First-principles data

Q: What does PBEsol give for Na2SrSbF [P4/mmm]?
A: The bulk modulus is 37 GPa.

Q: What does r²SCAN+D3(BJ)-ATM give for Cu<sub>2</sub>PS<sub>4</sub> [I-42m] (+1.2% biaxial strain parallel to (001))?
A: The volume is 19 Å³ per atom.

Task: estimate the r2SCAN result for CoAgTe<sub>4</sub> [P2/m] (at p = 1.5 GPa).
Answer: lowest optical phonon at the zone centre (negative if imaginary) 61.79 cm⁻¹

Task: estimate the PBEsol result for In4B2P3As3 [P3m1] (at 4 GPa).
Answer: lowest optical phonon at the zone centre (negative if imaginary) 20.46 cm⁻¹

Q: What does r2SCAN give for AlCdPt<sub>2</sub>In<sub>2</sub> [P-4m2]?
A: The formation energy is -0.6 eV per atom.

Q: What does r²SCAN+D3(BJ) give for YScAg<sub>2</sub> [P4/mmm]?
A: The density of states within about 0.2 eV of the Fermi level is 0.665 states/eV per atom, the mean Fermi velocity is 4.661 10⁵ m/s, the Drude plasma energy (mean over directions) is 4.717 eV, the Drude plasma energy (in the basal plane) is 5.005 eV, the Drude plasma energy (along c) is 4.081 eV and the resistivity times mean free path, ρλ (mean over directions) is 12.12 10⁻¹⁶ Ω m².

Q: What does r2SCAN give for MgHgZn2Se4 [R3m]?
A: The density is 5.525 g/cm³, the mean distance to the nearest neighbour is 2.505 Å, the lattice constant a is 4.137 Å, the lattice constant c is 40.85 Å and the mean distance from the Se site to its 4 nearest neighbours is 2.543 Å.

Task: estimate the HSE06 result for LiSr<sub>2</sub>NS [P4/mmm].
Answer: onset of strong absorption (10 per μm) 3.055 eV, reflectance at 589 nm 16.76 %, refractive index at 589 nm 2.380, extinction coefficient at 589 nm 0.116, refractive index at 193 nm 1.923 and extinction coefficient at 193 nm 1.196

Task: estimate the r²SCAN+D4 result for In<sub>3</sub>AsS<sub>3</sub> [Cm] (+4.5% strain along the [001] axis, no transverse cell relaxation).
Answer: energy relative to the unstrained cell 10.37 meV/atom and uniaxial stress, positive in tension 2.592 GPa

Task: estimate the PBEsol result for ZnTe (+0.75% biaxial strain parallel to (111)) (remark: without LO-TO splitting).
Answer: highest zone-center phonon frequency 180 cm⁻¹
In the lab, unstrained ZnTe (zinc blende, F-43m) shows a highest zone-centre phonon of 177 cm⁻¹ (single crystal, 300 K, off-resonance Raman).

Task: estimate the r2SCAN result for BaCu2O2 [I41/amd] (at 9 GPa) (remark: doubtful: the differences between the cells may be largely numerical noise or rounding).
Answer: lowest optical phonon at the zone centre (negative if imaginary) 25.99 cm⁻¹

Q: What does HSE06 give for CaAg<sub>4</sub>P<sub>2</sub> [Cmmm] (at p = 10 GPa)?
A: The theoretical band gap is 0.0 eV.

Q: What does r2SCAN give for SrMg<sub>5</sub>As<sub>4</sub> [P-3m1]?
A: The hole mass (harmonic mean over directions) is 0.270 m_e, the shear modulus (Hill average) is 30.62 GPa, the Young's modulus (Hill average) is 77.68 GPa, the elastic constant C11 is 103.4 GPa and the elastic constant C12 is 45.23 GPa.

Q: What does PBEsol give for BaPtSn<sub>2</sub>Si [I4mm]?
A: The lattice constant a is 4.719 Å, the lattice constant c is 10.68 Å, the density is 8.354 g/cm³ and the mean distance to the nearest neighbour is 2.710 Å.

Task: estimate the mTASK result for Sc<sub>3</sub>InAlN<sub>5</sub> [I4mm] (remark: doubtful).
Answer: hole mass (harmonic mean over directions) 0.384 m_e

Q: What does PBEsol give for BAl<sub>3</sub>P<sub>3</sub>As [P3m1] (remark: without LO-TO splitting)?
A: The highest zone-center phonon frequency is 685 cm⁻¹.